First-principles data

Within r²SCAN+rVV10, ZrGeTe3Se (Pmn21) is found to have a highest hole effective mass in any crystal direction of 1.41 m_e, a splitting between the top two valence bands at the VBM of 0.06 eV, a smallest splitting between the lowest and next conduction bands near the conduction band minimum of 0.00 eV, a minimum splitting between the top two valence bands near the VBM of 0.00 eV, a magnitude of the exchange splitting of the conduction band edge of 0.00 eV and an energy separation between the VBM and the opposite-spin valence band edge of 0.00 eV. Ba2ZnN2 (#139) was studied in r²SCAN+rVV10 with independent particles and HSE06's gap, where absorption reaches 1 per μm (remark: by direct transitions alone, 0.28 eV above the indirect gap), where its photon energy at which the absorption coefficient reaches 1 μm⁻¹ equals 1.52 eV. RhTe6Br3 (#167) was studied in r²SCAN+D4, where its conduction-band effective mass equals 0.57 m_e. Within derived from perturbation theory for the dielectric response (r²SCAN), TlPdPS4 (I4/mcm) is found to have a maximum principal refractive index n_max of 2.70 and a mean Born effective charge Z* of palladium of 0.17 e. Within r²SCAN+rVV10, FrBaP (R-3m) is found to have an enthalpy of formation of -0.81 eV per atom. CrB-type tantalum monoboride was studied in r2SCAN meta-GGA, where its atomic volume equals 11.2 A^3/atom. In the lab, TaB (Cmcm) shows a volume of 11.21 Å³/atom (diffraction). lithium hexafluoroniobate (#148) was studied in r2SCAN meta-GGA, where its frequency of the highest optical mode at q = 0 neglecting LO–TO splitting equals 686 cm^-1, its frequency ω of the phonon with the highest Raman intensity equals 686 cm^-1, its Raman efficiency of the most intense line above 50 cm⁻¹ equals 69.7 10⁻⁹ per cm and steradian, its total Raman scattering efficiency above 50 cm⁻¹ (excluding LO modes) equals 152.6 10⁻⁹ per cm and steradian and its area fraction of the most intense Raman band among all bands above 50 cm⁻¹ (excluding longitudinal modes) equals 46 %. Within r2SCAN meta-GGA, LiSrAs (P-6m2) is found to have a net magnetic moment μ of 0.00 μ_B/atom. Within HSE06+D3, of the electrons alone, at long wavelengths, PTeI (#160) is found to have a birefringence of 1.481 and a refractive index n of 4.190. Ba3GeTeS4 (#160) was studied in r2SCAN meta-GGA, where its net magnetic moment μ equals 0.00 μ_B/atom. Na8Ni3Ga4 (#129) was studied in r²SCAN+rVV10, where its net magnetic moment μ equals 0.00 μ_B/atom. Within r2SCAN meta-GGA, Na2LiSb (#194) is found to have an atomic volume of 25.7 A^3/atom.